Simulation summary

- Co2FeAl(100) surface [P4/mmm]: RPBE H adsorption energy (RPBE) -0.53 eV, N adsorption energy (RPBE) -0.77 eV, hydrogen adsorption energy minus nitrogen adsorption energy calculated with the RPBE functional 0.24 eV
- GdY17Ga6O36 [Cm]: DFT-r2SCAN (remark: the magnetic order is undecided) net spin moment 0.12 μB per atom
- CaCrTeO6 [P-31c], neutral tellurium vacancy defect (v_{Te}), tellurium-rich environment: DFT-r2SCAN E_f 4.80 eV
- La3MgO [Pm-3m]: r²SCAN+rVV10 volume 26.5 A^3/atom
- Hf3Os2Pd2 [I4/mmm]: DFT-PBEsol bulk modulus B_0 214 GPa
- Rh7PdZn6Te [Pmm2]: DFT-r2SCAN density ρ 10.40 g/cc, energy relative to competing phases 27 meV per atom, cohesive energy per atom 3.96 eV atom⁻¹, density of states at the Fermi level 0.41 per eV per atom
- La5Si3O13 [P6_3/m]: DFT-r2SCAN net spin moment 0.00 μB per atom
- Y3AlSi5ON10 [P2], site: Y1: an estimate of Ce³⁺'s light (r²SCAN+U ΔSCF and a learned potential's force constants, scaled to measurement) estimated Ce³⁺ 5d–4f photoluminescence (PL) energy 2.21 eV
- In18RuMoReO36 [P3]: DFT-r2SCAN density ρ 7.19 g/cc, energy relative to competing phases 21 meV per atom, cohesive energy per atom 4.68 eV atom⁻¹
- AlMo31O48 [R3]: r²SCAN+U heat of formation -1.97 eV atom⁻¹
- silver(III) fluoride (AgF3) [C2/c]: DFT-r2SCAN heat of formation -1.16 eV atom⁻¹
- LiAl7Ta16O48 [Fmmm]: DFT-r2SCAN (remark: the magnetic order is undecided) maximum atomic magnetic moment μ_max 0.18 μB, μ_0M_s 0.00 T, FM stabilisation energy against the most favourable competing order -1 meV per magnetic atom
- La4Zn2TaVO12 [P-1]: r²SCAN+U modulus of elasticity in shear 61 GPa, Young's modulus E 163 GPa
- B10O9N4 [P-6]: DFT-r2SCAN r2SCAN electronic dielectric constant 2.52
- AgFe(CO3)(SeO3) [R3], (01-12) surface: r²SCAN+U+rVV10 (remark: may be polar) γ_surf 0.54 J m-2
- Ti2Co3Si [P63/mmc]: DFT-r2SCAN (remark: the magnetic order is undecided) maximum atomic magnetic moment μ_max 0.08 μB, μ_0M_s 0.02 T, magnitude of the spin polarisation P at the Fermi energy 8 %, FM stabilisation energy against the most favourable competing order 0.0 meV per magnetic atom
- Ba3Zr2S7 [P2_1/m]: r²SCAN+rVV10 volume 26.4 A^3/atom; vs measured: Ba3Zr2S7 (I4/mmm): volume 26.55 Å³/atom (295 K, diffraction)
- CaGd3Y4N8 [I4/mmm], (110) surface: DFT-r2SCAN γ_surf 1.03 J m-2
- Sr24MoSi7O7N [P1]: r²SCAN+rVV10 calculated E_g 0.12 eV
- Li3LaPt2In2 [R-3m]: DFT-r2SCAN bulk modulus B_0 58 GPa
- 2H-SnS2 [P-3m1], start: r²SCAN, carriers: electrons: G0W0@r²SCAN, with spin-orbit coupling where it matters, averaged at 300 K, over all directions average electron effective mass (G0W0) 0.45 m0
- Ca8Y2Ni16GeSi3 [P2_1/c]: DFT-r2SCAN volume 15.5 A^3/atom
- germanium(IV) oxide (GeO2) [I4/m]: DFT-PBEsol net spin moment 0.00 μB per atom
- Cu15O16 [C2/m]: DFT-r2SCAN net spin moment 0.01 μB per atom